| Compound | Space group | Case | Method | Remark | Result | measured |
|---|---|---|---|---|---|---|
| Cr12 Fe2 Ru1 | No. 87 | - | DFT-PBEsol | - | energy of formation 0.08 eV/atom | - |
| Ba4 La1 O5 | No. 79 | - | DFT-r2SCAN | - | density of states within about 0.4 eV of the Fermi level 0.215 states/eV per atom | - |
| Ca1 Cl1 O2 Y1 | No. 12 | - | evGW0@r²SCAN | - | theoretical widest gap near the Fermi level 6.001 eV; theoretical gap between filled and empty levels 6.001 eV | - |
| LaNbO4 | P2/c | - | DFT-PBEsol | - | theoretical band gap 3.37 eV | LaNbO4 (C2/c): optical gap 4.35 eV (from a fit that allows for excitons, at an unstated temperature, by diffuse reflectance, on a powder) |
| Hf4 Pd3 Rh1 | No. 6 | Zn at the Pd position (site 2 of 3), 1 in 12 | PET-OMat-S (machine-learned potential) | - | substitution energy 1.22 eV | - |
| Al1 In3 O6 | No. 187 | - | DFT-r2SCAN | - | volume 12.2 Å³/atom | - |
| RhCo4 | R-3m | (10-11) surface, 8.8 Å film | optB88-vdW | doubtful: it includes the strain energy of another functional's geometry | surface energy 2.73 J/m2 | - |
| CuAu-ordered CuInS2 | No. 115 | P at the In position, 1 in 8 | DFT-PBEsol | - | substitution energy 2.52 eV | - |
| Al1 Cr1 Fe2 | No. 123 | (110)-oriented surface, 5.9 Å film | DFT-r2SCAN | doubtful: the run may have ended in a false, metastable or unconverged electronic or spin state | net moment 1.72 μB/atom | - |
| BaPtBi | P-6m2 | Cs substituting for Ba, 1 in 8 | SOGGA | - | substitution energy 2.08 eV | - |
| Ga3P2As | Cc | (010) surface, 11.7 Å film | DFT-HSE06 | - | theoretical smallest direct gap 2.300 eV | - |
| Ti1 W4 | No. 87 | - | PET-MAD-S 1.6 (machine-learned potential) | - | energy of formation -0.11 eV/atom | - |
| Al1 Cl10 H4 In1 | No. 1 | - | M06-SX | - | theoretical band gap 5.33 eV | - |
| ZrTiTe3 | P21/m | (100) surface, 13.5 Å film | DFT-r2SCAN | - | theoretical band gap 0.00 eV | - |
| Cs4 F3 H1 | No. 221 | - | r²SCAN+D4 | - | theoretical widest gap near the Fermi level 3.144 eV; theoretical gap between filled and empty levels 3.144 eV | - |
| Ni1 Zn3 Zr4 | No. 123 | - | HISS | - | theoretical band gap 0.00 eV | - |
| Ni1 O6 Ru1 Sr1 | No. 149 | Mn at the Ru position, 12.5% Mn | DFT-PBEsol | - | density of states within about 0.4 eV of the Fermi level 0.483 states/eV per atom; spin polarisation near the Fermi level 35.97 %; net spin moment of the cell 14.85 μB; largest spin moment on one atom 1.649 μB | - |
| Cd1 S2 Se1 Te1 Zn3 | No. 44 | - | DFT-HSE06 | - | theoretical band gap 1.47 eV | - |
| Pb2 S1 Se1 | No. 6 | N at the S position (site 2 of 3), 1 in 6 | PET-OMat-S (machine-learned potential) | - | substitution energy 3.19 eV | - |
| Cd3SnS4 | P4/mmm | P substituting for S (next to 5 Cd and 1 Sn), 1 in 16 | r²SCAN-L | doubtful | density of states within about 0.4 eV of the Fermi level 0.142 states/eV per atom | - |
| Al2 Ge1 La2 | No. 63 | (100)-oriented surface, 4.1 Å film | PET-OMat-S (machine-learned potential) | doubtful: the cells may differ in a second way, such as a distortion that only some of them made, so their differences needn't come from the stated change | surface energy 0.92 J/m2 | - |
| C4 Ca1 O4 | No. 141 | (110)-oriented surface, 9.7 Å film | HISS | - | electron affinity 2.76 eV | - |
| beta-Li3PO4 | Pmn21 | N substituting for O (site 3 of 3), 1 in 16 | DFT-HSE06 | - | theoretical widest gap near the Fermi level 4.000 eV; theoretical gap between filled and empty levels 2.730 eV; net spin moment of the cell 1 μB; largest spin moment on one atom 0.562 μB | undoped Li3PO4 (γ, Pnma): band gap 8.0 eV (single crystal) |
| H6 Mn1 Na1 Rb2 | No. 164 | (11-20)-oriented surface, 8.9 Å film | DFT-r2SCAN | - | theoretical band gap 0.21 eV | - |
| Mg2Au4CuSn | R-3m | neutral Mg-on-Sn antisite, 32-atom cell | r²SCAN+SOC | - | density of states within about 0.4 eV of the Fermi level 0.274 states/eV per atom | - |
| Ge3 Y2 Zn6 | No. 189 | - | DFT-r2SCAN | - | energy of formation -0.44 eV/atom | - |
| antiperovskite Ca3SnO | No. 221 | P at the Sn position, 1 in 8 | DFT-HSE06 | - | theoretical widest gap near the Fermi level 0.217 eV; largest spin moment on one atom 0.015 μB | - |
| Co2PtNi | I4/mmm | (100) surface, 3.6 Å film | LDA+SOC | - | net moment 1.24 μB/atom | - |
| Pd1 Rh2 | No. 139 | Ni at the Rh position, 1 in 18 | OFR2 | - | density of states within about 0.4 eV of the Fermi level 1.593 states/eV per atom; spin polarisation near the Fermi level 0.15 %; net spin moment of the cell 5.206 μB; largest spin moment on one atom 0.905 μB | - |
| Al5 As1 P2 Sb2 | No. 44 | - | SevenNet-0 (machine-learned potential) | - | bulk modulus 65 GPa | - |
| Au1 Hf4 N2 Sn1 | No. 187 | neutral Hf antisite on the Sn site, 32-atom cell, from the pure elements | DFT-HSE06 | doubtful: it includes the strain energy of another functional's geometry | defect formation energy 0.50 eV | - |
| Cd1 Te3 Zn2 | No. 8 | - | r²SCAN+rVV10 | - | theoretical widest gap near the Fermi level 1.518 eV; theoretical gap between filled and empty levels 1.518 eV | - |